DFT results

TiZrBa2O6 (space group Pmm2, No. 25), neutral O interstitial (O_i), 40 atoms per supercell, pure elements as reference; PBEsol; energy of formation: 1.0 eV
(001)-oriented ReTe2 surface (space group Pa-3, No. 205), film thickness 13.1 Å; PBE; surface energy γ: 0.5 J/m2
(11-20)-oriented SnZnN2 surface (space group P3m1, No. 156), film thickness 3.4 Å; RPBE; EA: 4.1 eV
AlAg (space group R-3m, No. 166); PET-MAD-S 1.6 (machine-learned potential); V/N: 16 Å³/atom
filled skutterudite Fe4SrSb12, Ru substitutional on Fe (RuFe), x_Ru = 25%; AM05; net spin magnetic moment per cell: 1.88 μB; largest single-site spin moment (m_max): 0.726 μB
In2GaAl3As6 (space group Cm); r²SCAN; density: 4.671 g cm⁻³; avg. NN distance rNN: 2.479 Å; lattice constant a: 13.63 Å; b: 4.110 Å; c-axis length: 11.64 Å; cell angle beta (conventional cell): 115.2 degrees
SnTiS4 (space group P2/m, No. 10), two-dimensional structure, 1-layer-thick film; PBE+D3(BJ); VBM depth below vacuum: 6.3 eV
fcc Au; PBEsol; lattice constant a: 4.103 Å; density: 18.93 g cm⁻³; avg. NN distance rNN: 2.902 Å; shortest nearest-neighbor distance: 2.902 Å; vs lab value: a = 4.07 Å (face-centered cubic, 293 K, printed as angstrom, possibly old kX scale), density = 19.32 g/cm³ (ccp, 293 K)
GaLaBaO4 (space group I4mm, No. 107), neutral O monovacancy (VO) (next to 1 Ga), 35 atoms per supercell, pure elements as reference; SevenNet-0 (machine-learned potential); energy of formation: 4.7 eV
Al3GaO6 (space group R-3, No. 148); PBE+D3; calculated largest gap near EF: 4.454 eV; calculated energy gap between occupied and unoccupied states: 4.454 eV; vs lab value: Al3GaO6 (alloy, R-3c): band gap = 7.88 eV (film, XPS energy-loss onset)
Al5P4As (space group R3m, No. 160), Ge substitutional on Al (GeAl) (site 2 of 5), x_Ge = 6.67%; HSE06 (remark: doubtful: the step to a band edge, which was taken from another method's bands, may not hold here); calculated energy gap between occupied and unoccupied states: 0.000 eV
RuO2 (space group P42/mnm), neutral Ru vacancy, 24-atom cell, Ru-rich; PET-OMat-S (machine-learned potential); energy of formation: 2.8 eV
3C-SiC (space group F-43m); PBEsol; highest Γ-point phonon frequency of the simulation cell: 813.9 1/cm
(11-20)-oriented HgCdSTe surface (space group R3m, No. 160), film thickness 8.7 Å; r²SCAN; surface energy γ: 0.2 J/m2
(010)-oriented Nb2CrCN2 surface (space group Imm2, No. 44), film thickness 6.5 Å; LDA; D(E) averaged from about 0.2 eV below to about 0.2 eV above EF: 0.524 states/eV per atom; spin polarization around the Fermi energy: 20.10 %; largest single-site spin moment (m_max): 2.658 μB
Al2AgCo (space group P4/mmm, No. 123); PBE; net spin moment: 0.1 μ_B/atom
Co3Li4OF8 (space group Cm, No. 8), neutral Li monovacancy (VLi) (site 4 of 4), calculated in a cell of 48 atoms; PBE0 (remark: doubtful); net spin magnetic moment per cell: 28 μB
Al2GeI2, P substitutional on Ge (PGe) in a sheet, 1 out of 7; PBE; work function: 4.6 eV
(100)-oriented VTiGeSi3 surface (space group C2, No. 5), film thickness 8.2 Å; PBEsol; avg. NN distance rNN: 2.477 Å; slab thickness between the outermost nuclei: 6.442 Å; shortest nearest-neighbor distance: 2.415 Å
TaMoC2 (space group Imm2), W substituting for Ta, 12.5% W; r²SCAN; lattice constant a: 2.960 Å; b: 5.705 Å; c-axis length: 5.156 Å; average bond length at the dopant site (6 nearest neighbors): 2.206 Å; ΔV/V (per-atom volumes): -0.642 %
Cd3ZnS2Se2 (space group Fmm2, No. 42); PBE+D3(BJ)+U (remark: doubtful: it includes the strain energy of another functional's geometry); mixing enthalpy with respect to P-4m2 Cd2SSe and P-4m2 Zn2SSe: 5.017 meV per atom
TiTaSi4 (space group Amm2), (010) surface, 5.3 Å film; PBEsol; work function: 4.7 eV
AlGa2As2Sb (space group P3m1, No. 156), Pb substitutional on Ga (PbGa) (next to 1 As and 3 Sb), 1 out of 8; PBE; lattice constant a: 4.226 Å; c-axis length: 10.38 Å; average bond length at the dopant site (4 nearest neighbors): 2.826 Å; ΔV/V (per-atom volumes): 3.504 %
NiAs-type NiBi (space group P63/mmc); PBEsol; V/N: 19 Å³/atom